First-principles data

[LC-ωPBE] CuLa3GeSe7 (P63, hexagonal), on the r2SCAN+rVV10 structure: theoretical least direct gap = 6.76 eV [measured: band gap = 2.0 eV (hexagonal, approximate value)]
[vdW-DF-cx] Co3O4 (Fd-3m): theoretical least direct gap = 0.26 eV
[DFT-PBE] dhcp La (P63/mmc): elastic constant C33 = 52.2 GPa, elastic constant C44 = 14.0 GPa, elastic constant C66 = 15.1 GPa
[rVV10] Rh2TiSn (I4/mmm): formation energy = -0.67 eV/atom
[DFT-PBE] palladium cobaltate delafossite: volume = 10.5 Å³/atom
[HSEsol] ZnS2 (Pa-3): formation energy = -0.54 eV/atom
[BLYP] antifluorite magnesium silicide: elastic constant C33 = 111 GPa, elastic constant C44 = 42.4 GPa, elastic constant C66 = 42.4 GPa [measured: C44 = 46.4 GPa (single crystal, 298 K, adiabatic)]
[PET-OMat, Reuss's bound at 300 K, on a structure that the potential relaxed and DFT didn't] xenotime-type lutetium phosphate: bulk modulus = 137 GPa [measured: bulk modulus = 169.3 GPa (Hill average of elastic constants measured by Brillouin scattering)]
[DFT-HSE06] rock-salt rubidium fluoride (Fm-3m, cubic): elastic constant C33 = 53.5 GPa, elastic constant C44 = 10.8 GPa, elastic constant C66 = 10.8 GPa [measured: C44 = 9.1 GPa (rock salt, single crystal)]
[rev-vdW-DF2] rubidium gold iodide (RbAuI3) (C2/m, monoclinic): theoretical least direct gap = 0.55 eV
[MS2] spinel mercury chromium selenide: formation energy = -0.63 eV/atom
[DFT-PBEsol] fayalite (iron orthosilicate): spin moment of Fe = 3.37 μB [measured: ordered moment = 4 μB (fayalite, for Fe, 10 K, M2 site, neutron diffraction)]